Computed values

Q: What does OFR2 give for CoNiCd2 [P4/mmm]?
A: The N(E) within ~0.2 eV of EF is 0.796 states/eV per atom and the Fermi velocity averaged over the Fermi surface is 2.545 10⁵ m/s.

Task: estimate the r2SCAN+D3(BJ) result for CuAgSe₄O₁₀ [P-1, #2].
Answer: volume per atom 14.5 Å³ per atom

Q: What does PET-OMAD-S (machine-learned potential) give for elemental iron (Fe) [Fm-3m, #225] (under 5 GPa)?
A: The bulk modulus B0 is 327 GPa.
Experiment gives Fe (alpha (bcc), Im-3m) at ambient pressure a bulk modulus of 164 GPa (powder, 298 K, X-ray diffraction in diamond anvil cell).

Task: estimate the PET-MAD-S 1.6 (machine-learned potential) result for ordered Mg₀.₅Zn₀.₅O [C2/m, #12] (under 2.5 GPa).
Answer: volume per atom 9.4 Å³ per atom

Task: estimate the EAM (force field) result for Pt₃Au₂ [P-3m1, #164].
Answer: volume per atom 15.9 Å³ per atom

Task: estimate the DFT-r2SCAN result for Cs2BaMnBr6 [P-3m1] (on the lattice of Cs2SrMnBr6).
Answer: minimum optical phonon frequency ω_min at the Γ point (imaginary modes negative) 18.79 cm-1

Task: estimate the DFT-HSE06 result for CuAl₃As₂Te₂ [P-4m2, #115] (remark: without LO-TO splitting).
Answer: highest Γ-point phonon frequency 383 cm-1

Task: estimate the DFT-PBEsol result for Ag₃InSb₂ [I4/mmm, #139].
Answer: formation enthalpy 0.14 eV per atom